DFT (PBEsol) predicts that SrZrO₃ (SZO) (Imma) (under +1.2% shear between [010] and [001]) has a total energy per atom referenced to zero strain of 0.475 meV atom⁻¹ and a stress in shear of 0.929 GPa.
SevenNet-0 (machine-learned potential) predicts that ScLuY₂O₆ (P3m1) (ε_biax = +0.75% in the (0001) plane) has a volume of 13.0 Å^3/atom.
HSE06@PBE predicts that GaAlAsSb (R3m) (-2% biaxial strain in the (0001) plane) (remark: doubtful: the step to a band edge, which was taken from another method's bands, may not hold here) has a calculated band-gap energy of 0.84 eV.
SevenNet-l3i5 (machine-learned potential) predicts that Pd3Ni3GeSi2 (P-6) has a volume of 13.1 Å^3/atom.
PET-MAD-S 1.6 (machine-learned potential) gives ordered Cd₀.₅Zn₀.₅O (P3m1) (ε_biax = +1.5% in the (0001) plane) a volume of 14.1 Å^3/atom.
DFT (PBE) predicts that Sn₂Pb₂S₂TeSe (Pmm2) has a lattice constant a of 4.298 Å, a b-axis length of 6.143 Å, a unit-cell edge length c of 18.22 Å, a density of 6.368 g/cm^3 and an average distance from each atom to its closest neighbor of 2.900 Å.
DFT (PBEsol) gives NiPtFe (P3m1) ((0001) in-plane biaxial strain of -1.5%, no out-of-plane cell relaxation) a density of states within about 0.2 eV of the Fermi energy of 0.832 states/eV per atom, a mean Fermi velocity ⟨vF⟩ of 4.190 10⁵ m/s, a spin polarisation near the Fermi level of -57.03 % and a largest local magnetic moment (spin contribution) of 2.793 μB.
MACE-MPA-0 (machine-learned potential) predicts that Ba2LaNa3O6 (P4/mmm) (remark: without LO-TO splitting) has a highest Γ-point phonon frequency of 563 1/cm.
GLLB-SC gives PtHfS₄ (P2/m) (ε_biax = +1% in the (100) plane) a calculated band-gap energy of 1.01 eV.
DFT (PBE) predicts that a sheet of Pb3GeSSe7 (remark: doubtful) has an E_vac − EF of 5.79 eV.
DFT (PBEsol) predicts that dolomite-type BaB2TiO6 (R-3) (+3% uniaxial strain along [0001]) has a min. optical phonon freq. at Γ (imag. as negative) of 87.77 1/cm, a relative permittivity εr (electronic contribution, averaged over directions) of 4.119, a long-wavelength refractive index n∞ averaged over polarisation directions of 2.030 and a Δn (ne − no) of -0.244.
DFT-LDA gives TaIrCoAl (P4mm) a density of states within about 0.2 eV of the Fermi energy of 0.591 states/eV per atom and a mean Fermi velocity ⟨vF⟩ of 4.653 10⁵ m/s.
DFT (PBEsol) predicts that Ca2AlNbO6 (P4/mmm) (remark: doubtful) has a hole effective mass mh* harmonically averaged over directions of 1.176 mₑ.
DFT-LDA predicts that Co₇Mo₃W₃ (R3m) has a density of 13.29 g/cm^3, an average distance from each atom to its closest neighbor of 2.428 Å, a lattice constant a of 4.656 Å, a unit-cell edge length c of 25.00 Å and a W-site bond distance averaged over the first neighbor shell of 2.746 Å.
PBE+U predicts that PtEuCl₄ (Pbcn) has a magnetic moment per atom of 1.17 μ_B/atom.
LAK predicts that CsCl-type RhIn (Pm-3m) has a density of states within about 0.2 eV of the Fermi energy of 0.501 states/eV per atom, a Drude ħω_p (rms average over x, y and z) of 4.957 eV and a bulk resistivity × MFP, directional mean of 14.24 10⁻¹⁶ Ω m².
DFT (PBE) gives AlHf2VO8 (I-4) a hole effective mass mh* harmonically averaged over directions of 2.976 mₑ.
PBE+D3(BJ) predicts that ordered Hf₀.₅Ti₀.₅S₂ (P-3m1) (+2.4% [0001] uniaxial strain, lateral dimensions fixed) has a calculated direct gap Eg,dir of 0.501 eV.
DFT (PBE) gives TiRuNiAl (P4mm) a density of states within about 0.2 eV of the Fermi energy of 0.374 states/eV per atom.
DFT (PBE) predicts that InGaO3 (R-3) (-2% biaxial strain in the (0001) plane) has a lattice constant a of 5.192 Å, a unit-cell edge length c of 14.54 Å, a density of 6.825 g/cm^3, an average distance from each atom to its closest neighbor of 1.990 Å, a shortest O nearest-neighbour distance of 1.960 Å and a first-shell O bond distance (max.) of 2.297 Å.
DFT (PBEsol) gives La2Ti2O7 (Cmc21) (+2% biaxial strain in the (001) plane) a volume of 12.7 Å^3/atom. Measurements on unstrained La2Ti2O7 (P21) find a volume of 12.65 Å³/atom (diffraction).
HSE06@PBE gives ordered W₀.₅Mo₀.₅Se₂ (P-6m2) a calculated band-gap energy of 1.20 eV. As measured, W0.5Mo0.5Se2 (monolayer, P63/mmc) has an optical gap of 1.65 eV (monolayer, 12 K, photoluminescence).
DFT-LDA gives ordered Ba₀.₅Sr₀.₅O₁₀ (P422) (uniaxial strain ∥ [110]: -1%) a density of states within about 0.4 eV of the Fermi energy of 0.581 states/eV per atom.
DFT (PBEsol) predicts that Pd₂CaP₂ (I4/mmm) (ε_biax = +2% in the (001) plane) has an εzz (z normal to the (001) plane) of -1.836 %.
DFT (PBEsol) predicts that Cu₃O₂Se (P-6m2) (5 GPa) has a volume of 12.9 Å^3/atom.
DFT (PBEsol) predicts that CuPt-ordered GaP₀.₅As₀.₅ (ε_biax = +1% in the (0001) plane) has a volume of 21.7 Å^3/atom.
CHGNet 0.3.0 (machine-learned potential) predicts that Ga₃Pt₂ (P-3m1) has a volume of 17.2 Å^3/atom. As measured, it has a volume of 15.95 Å³/atom (diffraction).
DFT (PBE) predicts that TaHfCN (R3m) (using the HfZrCN cell parameters) has a density of states within about 0.2 eV of the Fermi energy of 0.324 states/eV per atom and a mean Fermi velocity ⟨vF⟩ of 6.981 10⁵ m/s.
DFT (PBE) gives AgInAu2Sn (P3m1) (+1.2% biaxial strain in the (10-10) plane) a calculated band-gap energy of 0.00 eV.
PBE+U gives KCr2O4 (Pnma) a largest local magnetic moment (spin contribution) of 2.930 μB.
DFT (PBE) predicts that Nb₂ZrHfO₈ (P-4m2) (ε_biax = +1.5% in the (001) plane) (remark: doubtful) has a density of states within about 0.4 eV of the Fermi energy of 0.506 states/eV per atom.
r2SCAN meta-GGA predicts that Mg₂GeSnO₆ (R3) has a calculated band-gap energy of 4.02 eV.